Computed values

formula & symmetry & case & method & remark & result & experiment \\
\hline
LaPdPtGe2 & I-4m2 & - & MACE-MPA-0 (machine-learned potential) & - & volume 20 Å³/atom & - \\
Sc3IrZn2 & I4/mmm & I4/mmm order with 67% unlike pairs & MS1 & doubtful: it includes the strain energy of another functional's geometry & formation energy -0.6 eV/atom & - \\
NiCo4Pd & P3m1 & - & SCAN+rVV10 & doubtful: it includes the strain energy of another functional's geometry & formation energy 0.0 eV/atom & - \\
TiIrGe & P-6m2 & - & DFT (r2SCAN) & - & lattice constant a 4.254 Å; lattice constant c 2.865 Å; density 11.57 g/cm³; mean distance to the nearest neighbour 2.585 Å & - \\
Ti4CoNi3Ge4 & I-42m & - & DFT (PBEsol) & - & volume 14 Å³/atom & - \\
Ru3Ge & Fm-3m & - & DFT (r2SCAN) & - & calculated band gap 0.0 eV & - \\
RbAlHf2O6 & P4/mmm & - & DFT (PBEsol) & - & bulk modulus 159 GPa & - \\
PbGe4SiN8 & I-4 & +1.6% uniaxial strain along [001], other dimensions held & DFT (r2SCAN) & - & calculated smallest direct gap 1.477 eV & - \\
GeBi2Te4 & R-3m & -2.4% uniaxial strain along [11-20] & DFT (LDA) & - & volume 31 Å³/atom & unstrained GeBi2Te4 (R-3m): volume = 29.61 Å³/atom (diffraction) \\
AgSbS16F6 & C2/c & at 2 GPa & DD-r2SCANH & - & calculated smallest direct gap 4.111 eV & - \\
Ba3PbO4 & Cmmm & - & hybrid DFT (HSE06) & - & calculated band gap 3.2 eV & - \\
MgMnSi & P4/nmm & +2.4% uniaxial strain along [001], other dimensions held & hybrid DFT (HSE06) & - & calculated band gap 0.0 eV & - \\
Au2InSb & P4/mmm & - & DFT (r2SCAN) & - & formation energy -0.1 eV/atom & - \\
EuLi4P3 & P4/mmm & - & DFT (r2SCAN) & - & lowest optical phonon at the zone centre (negative if imaginary) 90.33 cm⁻¹ & - \\
IrPb2 & Fm-3m & - & DFT (r2SCAN) & - & density 13.80 g/cm³; mean distance to the nearest neighbour 2.873 Å; lattice constant a 6.634 Å; mean distance from the Pb site to its 4 nearest neighbours 2.873 Å & - \\
CO2 & P42/mnm & - & r2SCAN+rVV10+SOC & doubtful & hole mass (harmonic mean over directions) 3.078 m_e & - \\